DFT results

compound  symmetry  system  theory  remark  result  measured
CsNaPbO₃  C2/c  (10-1) face  r2SCAN+rVV10  -  surface energy γ 0.64 J/m²  -
TiV₂O₄  Cmmm  -  r2SCAN+U  -  maximum magnetic moment on an individual atom 2.11 Bohr magnetons; magnetisation μ_0M 0.00 T; E(lowest non-FM order) − E(FM) -213 meV per magnetic atom  -
Ba₂IrO₅  Pnma  -  r2SCAN+rVV10  -  net magnetization 0.00 μB per atom  -
L21 Fe₂TiGa  -  -  OFR2  -  average volume per atom 11.9 Å³ per atom  volume = 12.54 Å³/atom (diffraction)
Sc₃AlO₆  R-3  -  DFT (r2SCAN)  -  G 95 GPa; Young's modulus of elasticity 246 GPa  -
AuScS₂  R-3m  -  DFT (r2SCAN)  -  G 19 GPa; Young's modulus of elasticity 51 GPa  -
BaMgF₄  Cmc2₁  -  hybrid DFT (HSE06)  -  computed band gap 9.31 eV  optical gap = 9.5 eV (absorption onset from transmission and excitation spectra)
KCdGeAs₂  P-1  -  DD-RSH-CAM with spin-orbit coupling  -  computed DD-RSH-CAM minimum direct gap minus fundamental gap 0.13 eV  -
Mg₂VO₃  Immm  -  r2SCAN+U+rVV10  -  G 129 GPa; Young's modulus of elasticity 311 GPa  -
Nb2Co3Ga  P63/mmc  (10-12) surface  DFT (r2SCAN)  -  surface energy γ 2.54 J/m²  -
Ca4N2BrF  R-3m  -  AFQMC on cohesion (against r2SCAN)  -  AFQMC correction to the cohesive energy -0.17 eV/atom  -
Li₂AgSb  F-43m  -  AFQMC on the volume (with the RPA's size correction)  -  AFQMC bulk modulus 59.1 GPa; V_0 (AFQMC) 17.67 Å³ per atom; AFQMC volume correction -0.9 %  volume = 17.83 Å³/atom (diffraction)
Sc5Ni2Bi  I4/mcm  no spin  DFT (r2SCAN)  -  enthalpy of formation -0.47 eV/atom  -
SrO  Pm-3m  -  DFT (r2SCAN)  -  computed band gap 3.31 eV  SrO (Fm-3m): band gap = 5.7 eV
DyFeAl₄  P2₁/m  double counting: fixed, bands: r2scan, kelvin: 600  r2SCAN+DMFT at 600 K with a fixed double counting, paramagnetic  4f levels left out; 4f moments left out  band gap of the paramagnetic state from DMFT 0.0 eV; m*/m_band (DMFT) 1.35; electronic specific heat coefficient γ per formula unit from dynamical mean-field theory 11.1 mJ/(mol K²); largest dynamically screened local magnetic moment along a single axis in the paramagnetic phase (DMFT) 0.43 Bohr magnetons; maximum instantaneous local moment along a single axis (DMFT) 1.70 Bohr magnetons  -
Hg3TeSe2  Cc  -  r2SCAN+rVV10  -  G 13 GPa; Young's modulus of elasticity 35 GPa  -